Calculations on the (10-10) surface of Mg2Ir3Sb (space group P-3m1) (3.8 Å film) with r2SCAN+SOC yield a near-Fermi-level density of states (DOS, window half-width ≈ 0.2 eV) of 0.907 states/eV per atom.

Calculations on In substituting for Bi (5-fold site) in BaAg2Bi2 (space group Cmme) (1 in 12) with DFT-PBEsol yield a c lattice constant of 11.73 angstrom, a mean dopant-site bond length (CN = 5) of 2.735 angstrom and a change in average atomic volume of -0.691 %.

Calculations on tetragonal FePtCu2 (space group I-4m2, #119) with DFT-r2SCAN yield a formation enthalpy of -0.1 eV/atom.

With DFT-r2SCAN, we obtain for orthorhombic Cs4Mg2Cd2SbAs3 (space group Fmm2, #42) a volume of 33 A^3/atom.

With DFT-PBEsol, we obtain for the V_Nb^{0} defect in tetragonal Ta2NbRh2Co7 (space group P4mm, #99) (supercell size: 48 atoms, reference: pure elements) a ΔE_f of 4.2 eV.

With r2SCAN+rVV10, we obtain for the P_S defect (site 2 of 2) in monoclinic Ag2In2S3Te (space group C2, #5) (substitution level 1/12) (remark: doubtful) a calculated widest DOS gap near the Fermi level E_F of 0.365 eV.

With DFT-r2SCAN, we obtain for the (101) surface of tetragonal La5Zn4Al (space group P4/mmm, #123) (10.9 Å thick film) a vacuum work function of 3.1 eV.

Calculations on orthorhombic BSe (space group Fmm2, #42) with evGW0@r2SCAN yield a calculated direct gap E_g,dir of 4.442 eV.

With DFT-r2SCAN, we obtain for the Fe_Ge^{0} defect in tetragonal La2Fe2GeSi (space group P4mm, #99) (24-atom supercell) (remark: doubtful: the cells may be in different spin or electronic states, so their differences needn't come from the stated change) an average outward relaxation of the first-neighbor shell around the defect of 0.036 angstrom and a largest displacement magnitude among host-lattice atoms of 0.327 angstrom.

With MACE-MPA-0 (machine-learned potential), we obtain for tetragonal CrPt2Al (space group P4/mmm, #123) a bulk modulus B of 204 GPa.

Calculations on the (11-20) surface of trigonal NaFeO6I (space group P312, #149) (10.0 Å thick film) with DFT-r2SCAN yield an ionization potential (IP) of 6.5 eV.

Calculations on the (001) surface of orthorhombic CsI2Br (space group Pnma, #62) (14.5 Å thick film) with DFT-HSE06 yield a surface energy of 0.1 J m⁻².

Calculations on tetragonal Hf2TiCrN4 (space group I-4m2, #119) with DFT-PBEsol yield a volume of 10 A^3/atom.

With mBEEF, we obtain for a neutral O vacancy (next to 2 Ta) in K3ZrTa2O9 (space group P-3m1) (30-atom cell, from the pure elements) (remark: doubtful: it includes the strain energy of another functional's geometry) a ΔE_f of -0.1 eV.

Calculations on the (110) surface of tetragonal ZrAg5 (space group P4/mmm, #123) (6.2 Å thick film) with DFT-r2SCAN yield a surface energy of 1.2 J m⁻².

Calculations on post-perovskite MgGeO3 with DFT-HSE06 yield a calculated widest DOS gap near the Fermi level E_F of 4.804 eV and a calculated highest occupied to lowest unoccupied eigenvalue gap of 4.804 eV. Measurements on MgGeO3 (Pbca) find an optical gap of 5.68 eV (polycrystal, 295 K, diffuse reflectance).